{"compound": "Al4Nb3C6", "space_group": "R-3m", "method": "PET-OMat-S (machine-learned potential)", "shear modulus (Hill average) [GPa]": 127.5, "Young's modulus (Hill average) [GPa]": 317.6, "elastic constant C11 [GPa]": 380.1, "elastic constant C12 [GPa]": 143.7, "elastic constant C13 [GPa]": 112.5, "elastic constant C33 [GPa]": 376.1}
{"compound": "trigonal Al1 Ga1 N1 P1", "space_group": "P3m1", "method": "DFT (PBE)", "shear modulus (Hill average) [GPa]": 50.27, "Young's modulus (Hill average) [GPa]": 128.7, "elastic constant C11 [GPa]": 151.3, "elastic constant C12 [GPa]": 70.68, "elastic constant C13 [GPa]": 51.64, "elastic constant C33 [GPa]": 234.3}
{"compound": "trigonal Al1 As1 Ga2 P2", "space_group": "P3m1", "system": "in the In2AlP2As lattice", "method": "DFT (PBE)", "shear modulus (Hill average) [GPa]": 37.09, "Young's modulus (Hill average) [GPa]": 80.14, "elastic constant C11 [GPa]": 85.47, "elastic constant C12 [GPa]": 8.56, "elastic constant C13 [GPa]": 2.79, "elastic constant C33 [GPa]": 87.39}
{"compound": "orthorhombic zirconium molybdenum ruthenium silicide (Zr2MoRu3Si3)", "space_group": "Amm2", "method": "PET-OMat-S (machine-learned potential)", "shear modulus (Hill average) [GPa]": 90.73, "Young's modulus (Hill average) [GPa]": 236.4}
{"compound": "trigonal As1 Ga1 In2 Sb2", "space_group": "P3m1", "method": "DFT (PBEsol)", "remark": "doubtful", "shear modulus (Hill average) [GPa]": 22.23, "Young's modulus (Hill average) [GPa]": 57.93, "elastic constant C11 [GPa]": 79.73, "elastic constant C12 [GPa]": 39.01, "elastic constant C13 [GPa]": 27.04, "elastic constant C33 [GPa]": 95.10}
{"compound": "trigonal Hg3 S2 Te1", "space_group": "P3m1", "system": "in the Cd3S2Te lattice", "method": "Stillinger-Weber (force field)", "shear modulus (Hill average) [GPa]": 17.59, "Young's modulus (Hill average) [GPa]": 47.75, "elastic constant C11 [GPa]": 77.14, "elastic constant C12 [GPa]": 43.20, "elastic constant C13 [GPa]": 42.96, "elastic constant C33 [GPa]": 90.11}
{"compound": "CuCl", "space_group": "Fm-3m", "method": "DFT (PBEsol)", "shear modulus (Hill average) [GPa]": 10.20, "Young's modulus (Hill average) [GPa]": 29.28, "energy relative to the wurtzite structure [meV/atom]": 151.5, "Poisson's ratio (Hill average)": 0.435, "longitudinal speed of sound in a polycrystal [km/s]": 4.121, "lab value": "CuCl (F-43m): shear modulus = 8.9 GPa, Young's modulus = 24.8 GPa; CuCl (zincblende, F-43m): Poisson's ratio = 0.396 (Hill average from single-crystal stiffnesses, ultrasonic pulse), longitudinal speed of sound = 3.512 km/s (Hill average from single-crystal stiffnesses, ultrasonic pulse)"}
{"compound": "Mg2HgSeTe2", "space_group": "I-4m2", "method": "PET-OMAD-S (machine-learned potential)", "shear modulus (Hill average) [GPa]": 10.70, "Young's modulus (Hill average) [GPa]": 29.42, "elastic constant C11 [GPa]": 58.06, "elastic constant C12 [GPa]": 27.38, "elastic constant C13 [GPa]": 35.45, "elastic constant C33 [GPa]": 42.35}
{"compound": "rhombohedral Ni-Ag compound NiAg", "space_group": "R-3m", "method": "EAM (force field)", "shear modulus (Hill average) [GPa]": 37.02, "Young's modulus (Hill average) [GPa]": 101.2, "energy relative to the P4/mmm structure [meV/atom]": 11.53, "Poisson's ratio (Hill average)": 0.367, "longitudinal speed of sound in a polycrystal [km/s]": 4.309, "transverse speed of sound in a polycrystal [km/s]": 1.974}
{"compound": "Ta2Cr2CN3", "space_group": "C2/m", "method": "MACE-MPA-0 (machine-learned potential)", "shear modulus (Hill average) [GPa]": 114.5, "Young's modulus (Hill average) [GPa]": 287.2, "Poisson's ratio (Hill average)": 0.254, "longitudinal speed of sound in a polycrystal [km/s]": 5.515, "transverse speed of sound in a polycrystal [km/s]": 3.167, "elastic Debye temperature [K]": 495.3}
{"compound": "Nb4C3Hf", "space_group": "P63/mmc", "method": "PET-OMat-S (machine-learned potential)", "shear modulus (Hill average) [GPa]": 70.20, "Young's modulus (Hill average) [GPa]": 188.3, "elastic constant C11 [GPa]": 333.9, "elastic constant C12 [GPa]": 161.1, "elastic constant C13 [GPa]": 115.2, "elastic constant C33 [GPa]": 330.9}
{"compound": "tetragonal Fe-Co-Pd compound Fe2Co3Pd3", "space_group": "P-4m2", "method": "EAM (force field)", "shear modulus (Hill average) [GPa]": 54.04, "Young's modulus (Hill average) [GPa]": 147.2, "elastic constant C11 [GPa]": 212.2, "elastic constant C12 [GPa]": 162.7, "elastic constant C13 [GPa]": 157.9, "elastic constant C33 [GPa]": 215.8}
{"compound": "trigonal C6 Si5 Sn1", "space_group": "P3m1", "method": "PET-MAD-S 1.6 (machine-learned potential)", "shear modulus (Hill average) [GPa]": 150.7, "Young's modulus (Hill average) [GPa]": 359.8, "elastic constant C11 [GPa]": 414.1, "elastic constant C12 [GPa]": 105.0, "elastic constant C13 [GPa]": 61.06, "elastic constant C33 [GPa]": 479.1}
{"compound": "cubic perovskite CsMgF3", "method": "DFT (r2SCAN)", "shear modulus (Hill average) [GPa]": 43.72, "Young's modulus (Hill average) [GPa]": 109.7, "elastic constant C11 [GPa]": 114.2, "elastic constant C12 [GPa]": 54.50, "elastic constant C44 [GPa]": 56.47}
{"compound": "trigonal indium gallium aluminum nitride (In4GaAlN6)", "space_group": "P3m1", "method": "PET-MAD-S 1.6 (machine-learned potential)", "shear modulus (Hill average) [GPa]": 67.55, "Young's modulus (Hill average) [GPa]": 176.8, "elastic constant C11 [GPa]": 245.4, "elastic constant C12 [GPa]": 110.8, "elastic constant C13 [GPa]": 95.77, "elastic constant C33 [GPa]": 296.6}
{"compound": "TaNbN2", "space_group": "C2", "method": "MACE-MPA-0 (machine-learned potential)", "shear modulus (Hill average) [GPa]": 174.3, "Young's modulus (Hill average) [GPa]": 457.8, "highest zone-centre vibration of the computed cell [cm⁻¹]": 583.3, "energy relative to the Imm2 order [meV/atom]": -1.679, "Poisson's ratio (Hill average)": 0.313, "longitudinal speed of sound in a polycrystal [km/s]": 7.467}
{"compound": "rhombohedral C4 Ge2 Si5 Zr1", "space_group": "R3", "method": "MACE-MPA-0 (machine-learned potential)", "shear modulus (Hill average) [GPa]": 51.31, "Young's modulus (Hill average) [GPa]": 134.3, "elastic constant C11 [GPa]": 184.5, "elastic constant C12 [GPa]": 95.96, "elastic constant C13 [GPa]": 65.24, "elastic constant C33 [GPa]": 232.5}
{"compound": "orthorhombic InS", "system": "initial symmetry Pnnm", "method": "DFT (r2SCAN)", "remark": "doubtful: it relaxed to a cell whose proportions differ from the given one's by over 8%", "shear modulus (Hill average) [GPa]": 19.56, "Young's modulus (Hill average) [GPa]": 47.34, "Poisson's ratio (Hill average)": 0.210, "longitudinal speed of sound in a polycrystal [km/s]": 3.295, "transverse speed of sound in a polycrystal [km/s]": 1.995}
{"compound": "trigonal As1 Mn1 Sb1 V1", "space_group": "P3m1", "method": "SevenNet-l3i5 (machine-learned potential)", "shear modulus (Hill average) [GPa]": 30.15, "Young's modulus (Hill average) [GPa]": 80.89, "elastic constant C11 [GPa]": 104.3, "elastic constant C12 [GPa]": 63.41, "elastic constant C13 [GPa]": 78.35, "elastic constant C33 [GPa]": 130.7}
{"compound": "orthorhombic S1 Se1 Te1 Zn3", "space_group": "Imm2", "method": "Stillinger-Weber (force field)", "shear modulus (Hill average) [GPa]": 34.41, "Young's modulus (Hill average) [GPa]": 91.11, "Poisson's ratio (Hill average)": 0.324, "longitudinal speed of sound in a polycrystal [km/s]": 5.118, "transverse speed of sound in a polycrystal [km/s]": 2.611, "elastic Debye temperature [K]": 302.6}
{"compound": "tetragonal barium calcium ruthenium oxide (BaCaRu2O6)", "space_group": "P4/mmm", "method": "MACE-MPA-0 (machine-learned potential)", "shear modulus (Hill average) [GPa]": 48.85, "Young's modulus (Hill average) [GPa]": 133.6, "elastic constant C11 [GPa]": 213.6, "elastic constant C12 [GPa]": 150.5, "elastic constant C13 [GPa]": 132.7, "elastic constant C33 [GPa]": 251.5}
{"compound": "cubic perovskite KMgF3", "method": "WC", "shear modulus (Hill average) [GPa]": 46.30, "Young's modulus (Hill average) [GPa]": 114.1, "elastic constant C11 [GPa]": 136.0, "elastic constant C12 [GPa]": 38.43, "elastic constant C44 [GPa]": 44.70, "lab value": "shear modulus = 47 GPa (cubic perovskite), C11 = 138.5 GPa (298 K, ultrasonic pulse superposition), C12 = 43.6 GPa, C44 = 49.83 GPa"}
{"compound": "hexagonal Hf3 N8 Si3", "space_group": "P-6", "method": "PET-OMat-S (machine-learned potential)", "shear modulus (Hill average) [GPa]": 43.26, "Young's modulus (Hill average) [GPa]": 118.7, "elastic constant C11 [GPa]": 208.6, "elastic constant C12 [GPa]": 147.1, "elastic constant C13 [GPa]": 90.57, "elastic constant C33 [GPa]": 311.7}
{"compound": "pyrite-type PtP2", "space_group": "Pa-3", "method": "DFT (PBEsol)", "shear modulus (Hill average) [GPa]": 125.0, "Young's modulus (Hill average) [GPa]": 309.5, "elastic constant C11 [GPa]": 430.5, "elastic constant C12 [GPa]": 79.75, "elastic constant C44 [GPa]": 99.43}
{"compound": "tetragonal Ba1 O6 Sn1 Sr1 Zr1", "space_group": "P4/nmm", "method": "rigid-ion Morse (force field)", "shear modulus (Hill average) [GPa]": 98.39, "Young's modulus (Hill average) [GPa]": 246.8, "highest zone-centre vibration of the computed cell [cm⁻¹]": 956.4, "energy relative to the F-43m order [meV/atom]": 3.158, "Poisson's ratio (Hill average)": 0.254, "longitudinal speed of sound in a polycrystal [km/s]": 6.936}
{"compound": "zincblende ScN", "method": "MACE-MPA-0 (machine-learned potential)", "shear modulus (Hill average) [GPa]": 40.68, "Young's modulus (Hill average) [GPa]": 111.4, "elastic constant C11 [GPa]": 174.6, "elastic constant C12 [GPa]": 125.4, "elastic constant C44 [GPa]": 57.00, "Poisson's ratio (Hill average)": 0.369}
{"compound": "InGaS2", "space_group": "R3m", "method": "PET-MAD-S 1.6+D3(BJ) (machine-learned potential)", "shear modulus (Hill average) [GPa]": 20.43, "Young's modulus (Hill average) [GPa]": 51.40, "elastic constant C11 [GPa]": 95.55, "elastic constant C12 [GPa]": 31.23, "elastic constant C13 [GPa]": 13.10, "elastic constant C33 [GPa]": 43.32}
{"compound": "hexagonal gallium arsenide (GaAs)", "space_group": "P6_3mc", "system": "in the InAs lattice", "method": "DFT (PBEsol)", "remark": "doubtful", "shear modulus (Hill average) [GPa]": 28.41, "Young's modulus (Hill average) [GPa]": 57.68, "elastic constant C11 [GPa]": 59.68, "elastic constant C12 [GPa]": 3.52, "elastic constant C13 [GPa]": -3.69, "elastic constant C33 [GPa]": 66.70, "lab value": "unstrained GaAs (phase not stated): shear modulus = 46.6 GPa (isotropic average); unstrained GaAs (zincblende, F-43m): Young's modulus = 120 GPa"}
{"compound": "orthorhombic Ga2 In2 P3 Sb1", "space_group": "Amm2", "method": "PET-OMAD-S (machine-learned potential)", "shear modulus (Hill average) [GPa]": 29.70, "Young's modulus (Hill average) [GPa]": 76.81, "Poisson's ratio (Hill average)": 0.293, "Vickers hardness (empirical estimate) [GPa]": 4.485, "longitudinal speed of sound in a polycrystal [km/s]": 4.549, "transverse speed of sound in a polycrystal [km/s]": 2.461}
{"compound": "rhombohedral Co1 O1 Pd1 S1", "space_group": "R3m", "method": "SevenNet-l3i5 (machine-learned potential)", "shear modulus (Hill average) [GPa]": 33.05, "Young's modulus (Hill average) [GPa]": 91.99, "elastic constant C11 [GPa]": 161.9, "elastic constant C12 [GPa]": 114.1, "elastic constant C13 [GPa]": 87.45, "elastic constant C33 [GPa]": 460.0}
{"compound": "cubic Al4 As3 P1", "space_group": "P-43m", "method": "GFN1-xTB (tight binding)", "shear modulus (Hill average) [GPa]": 30.42, "Young's modulus (Hill average) [GPa]": 79.48, "elastic constant C11 [GPa]": 94.39, "elastic constant C12 [GPa]": 55.45, "elastic constant C44 [GPa]": 41.03}
{"compound": "tetragonal copper lead phosphide (CuPbP2)", "space_group": "I-42d", "method": "PET-OMat-S (machine-learned potential)", "shear modulus (Hill average) [GPa]": 17.53, "Young's modulus (Hill average) [GPa]": 48.11, "elastic constant C11 [GPa]": 74.30, "elastic constant C12 [GPa]": 54.34, "elastic constant C13 [GPa]": 57.96, "elastic constant C33 [GPa]": 79.11}